Computed values

crystal	symmetry	system	method	remark	result	lab value
cubic Sr6HfO8	Fm-3m	bromine replacing oxygen (6-fold site), x_Br = 12.5%	DFT-HSE06	-	computed widest gap near the Fermi level 2.142 eV; computed gap between filled and empty levels 0.534 eV; net spin moment of the cell 1 μB; largest spin moment on one atom 0.026 μB	-
tetragonal MgZn2Te3	I-4m2	neutral tellurium-site vacancy (next to 4 Zn), 30-atom simulation cell	DFT-HSE06	-	computed widest gap near the Fermi level 2.390 eV; computed gap between filled and empty levels 2.390 eV	-
orthorhombic ordered ZnSe0.4Te0.6	Imm2	-	DFT-PBEsol	-	computed widest gap near the Fermi level 0.863 eV; computed gap between filled and empty levels 0.863 eV	-
AgCd2GaS2Se2	Cm	-	DFT-HSE06	-	computed widest gap near the Fermi level 0.982 eV; computed gap between filled and empty levels 0.982 eV	-
triclinic Hg2Zn4S3Se3	P1	aluminum replacing zinc (site 2 of 4), substituted fraction x = 1/8	DFT-HSE06	-	computed widest gap near the Fermi level 1.143 eV; computed gap between filled and empty levels 0.000 eV	-
orthorhombic PbZrO3	Imma	copper replacing lead, substituted fraction x = 1/8	DFT-HSE06	-	computed widest gap near the Fermi level 2.416 eV; computed gap between filled and empty levels 0.708 eV; net spin moment of the cell 1 μB; largest spin moment on one atom 0.769 μB	-
Sr2AlNbO6	Fm-3m	Pd substituting for Nb, 1 in 4	DD-RSH-CAM	-	computed widest gap near the Fermi level 4.089 eV; computed gap between filled and empty levels 0.000 eV; net spin moment of the cell 1 μB; largest spin moment on one atom 0.084 μB	-
pyrochlore-type La2Zr2O7	-	-	DD-r2SCANH	-	computed widest gap near the Fermi level 6.424 eV; computed gap between filled and empty levels 6.424 eV	-
monoclinic YScAl2N4	P2/m	neutral yttrium-site vacancy, 32-atom simulation cell	vdW-DF2	doubtful: the moment doesn't fit the electron count, so bands are partly filled on this k-mesh	computed widest gap near the Fermi level 0.898 eV; computed gap between filled and empty levels 0.000 eV	-
orthorhombic Sc2InAl3N6	Pmm2	phosphorus replacing nitrogen (next to 4 Al and 2 In), substituted fraction x = 1/24	DD-r2SCANH	-	computed widest gap near the Fermi level 2.344 eV; computed gap between filled and empty levels 2.344 eV	-
MgO	-	-	mBJ	-	computed widest gap near the Fermi level 6.843 eV; computed gap between filled and empty levels 6.843 eV	band gap = 7.8 eV (direct)
monoclinic Au3SnP7	P2_1/m	antimony replacing phosphorus (site 3 of 4), substituted fraction x = 1/28	PBEsol0	doubtful	computed widest gap near the Fermi level 0.970 eV; computed gap between filled and empty levels 0.970 eV	-
Ge6SnSe8	-	neutral germanium-site vacancy in a sheet, 30-atom simulation cell	DFT-HSE06	-	computed widest gap near the Fermi level 1.073 eV; computed gap between filled and empty levels 1.073 eV	-
B3 MgSe	-	titanium replacing magnesium, substituted fraction x = 1/27	optB88-vdW	-	computed widest gap near the Fermi level 2.455 eV; computed gap between filled and empty levels 0.129 eV	undoped MgSe (zinc blende, F-43m): band gap = 4.05 eV (300 K)
monoclinic wolframite ScNbO4	-	gallium replacing scandium, substituted fraction x = 1/4	DFT-PBEsol	-	computed widest gap near the Fermi level 3.404 eV; computed gap between filled and empty levels 3.404 eV	undoped ScNbO4 (monoclinic wolframite-type, P2/c): band gap = 4.8 eV (powder, UV-vis diffuse reflectance)
trigonal Al3P2As	P3m1	-	DFT-PBEsol	-	computed widest gap near the Fermi level 1.220 eV; computed gap between filled and empty levels 1.220 eV	-